Simulation summary

orthorhombic Ti2MoNbRu4 (space group Pmmm, no. 47) by PBE → mass per unit volume 9.536 g/cm³, avg. NN distance r_NN 2.660 Å, cell parameter a 3.043 Å, length of lattice vector b 6.075 Å, c 6.490 Å, average nearest-neighbor distance at the 14-coordinate Mo site 2.905 Å
rhombohedral Rb3Lu2P3 (space group R-3m, no. 166) by PET-OMAD-S (machine-learned potential) → lowest zone-centre optic mode frequency (negative when imaginary) -41.41 cm-1
Y2CuS4 (space group I4/mmm) by PBE → average volume per atom 20 A^3/atom
tetragonal ordered Hf0.5Zr0.5N (space group P4/nmm, no. 129), (001) in-plane biaxial strain of -1% by PBE → average volume per atom 12 A^3/atom
trigonal GaBNAs (space group P3m1, no. 156) by rev-vdW-DF2 → average volume per atom 14 A^3/atom
Ga4SeS3, sheet, -1.6% uniaxial strain in its plane, at right angles to a shortest lattice vector by r2SCAN+D3(BJ) (remark: doubtful) → directionally averaged hole effective mass (harmonic mean) 3.155 mₑ
orthorhombic CsGaOSe (space group Pmm2, no. 25) by PBEsol → electronic density of states near the Fermi level (within about 0.2 eV) 0.223 states/eV per atom, average electron speed at the Fermi level 3.422 10⁵ m/s
cubic AgAl5Se8 (space group F-43m, no. 216) by mBJ → m_e* 0.16 mₑ
InP, (001) in-plane biaxial strain of +2.4% by GW (G₀W₀@LDA) → calculated band gap 1.0 eV [experiment: unstrained InP (zincblende, F-43m): band gap = 1.42 eV (0 K)]
TaPt2Se6 (space group C2/m) by r2SCAN+rVV10 (remark: doubtful: it includes the strain energy of another functional's geometry) → formation enthalpy -0.5 eV per atom
tetragonal ordered Ba0.5Sr0.5TiO3 (space group I4mm, no. 107) by PBEsol (remark: doubtful) → directionally averaged hole effective mass (harmonic mean) 1.162 mₑ
Cu3Sn (space group P63/mmc) by PBEsol → lowest zone-centre optic mode frequency (negative when imaginary) 85.04 cm-1
tetragonal TaAl (space group P4/mmm, no. 123) by SevenNet-0 (machine-learned potential) → lowest zone-centre optic mode frequency (negative when imaginary) 244.8 cm-1
rhombohedral ordered In0.5Ga0.5Se (space group R3m, no. 160), (0001) in-plane biaxial strain of -1% by LDA → average volume per atom 25 A^3/atom
hexagonal Zr3Bi (space group P6_3/mmc, no. 194) by PET-OMAD-S (machine-learned potential) → average volume per atom 22 A^3/atom
orthorhombic In3PAs2 (space group Pmm2, no. 25), (001) in-plane biaxial strain of -2% by r2SCAN → longest P–neighbour distance in the first coordination sphere 2.563 Å, ε_⊥ (normal to the (001) plane) 2.148 %
HfSi4CGe4 (space group R3m), at 5 GPa by PBEsol → electronic density of states near the Fermi level (within about 0.2 eV) 0.393 states/eV per atom
Cu by PBE → bulk modulus K 142 GPa [experiment: bulk modulus = 138 GPa (fcc)]
rhombohedral SrAl2PbO6 (space group R32, no. 155) by PBE → mass per unit volume 6.691 g/cm³, avg. NN distance r_NN 2.004 Å, cell parameter a 5.374 Å, c 13.24 Å, average nearest-neighbor distance at the 3-coordinate Pb site 2.201 Å
orthorhombic TaNb2N3 (space group Amm2, no. 38), +1% [100] uniaxial strain by MACE-MPA-0 (machine-learned potential) → average volume per atom 11 A^3/atom
monoclinic ordered Ge2.5Si1.5C (space group Cm, no. 8) by PET-OMat-S (machine-learned potential) → average volume per atom 17 A^3/atom
InN, applied [0001]–[1-100] shear of +1.2% by PET-OMat-S+D3(BJ) (machine-learned potential) → strain energy 0.379 meV per atom, shearing stress (τ) 0.637 GPa
orthorhombic La2LuTaO7 (space group Cmmm, no. 65) by MACE-MPA-0 (machine-learned potential) (remark: without LO-TO splitting) → ω_max(Γ) 707 cm-1
monoclinic LuScTa2O8 (space group C2, no. 5), (001) in-plane biaxial strain of -2% by PBE → longest O–neighbour distance in the first coordination sphere 1.976 Å, ε_⊥ (normal to the (001) plane) 1.926 %
kesterite-type Cu2ZnSnSe4 by SevenNet-0 (machine-learned potential) → formation enthalpy -0.4 eV per atom [experiment: formation enthalpy = -392 kJ/mol, or -0.5079 eV/atom (calorimetry of direct synthesis from the elements)]
PbTiO3 (space group Amm2), -2% biaxial strain in the (100) plane by PBE → average volume per atom 13 A^3/atom [experiment: unstrained PbTiO3 (P4mm): volume = 12.63 Å³/atom (diffraction)]
defect chalcopyrite HgGa2Se4 by GLLB-SC → calculated band gap 1.8 eV [experiment: band gap = 1.95 eV (single crystal, photoelectric measurements)]
In4Ga3As7 (space group R3m), R3m order with 29% unlike pairs by PBE → average volume per atom 27 A^3/atom
HfSnSe2Te2, 2D sheet by PBEsol (remark: doubtful) → electronic density of states near the Fermi level (within about 0.2 eV) 0.204 states/eV per atom
anatase HfO2 (space group I41/amd) by HSE06@PBE → calculated band gap 6.2 eV [experiment: HfO2 (phase not stated): band gap = 5.8 eV (approximate value)]
monoclinic LuTa3O9 (space group P2_1/m, no. 11), (100) in-plane biaxial strain of -0.75% by PBEsol (remark: doubtful) → directionally averaged hole effective mass (harmonic mean) 1.121 mₑ
monoclinic Na2SnCPO7 (space group P2_1/m, no. 11) by MACE-MPA-0 (machine-learned potential) → formation enthalpy -2.0 eV per atom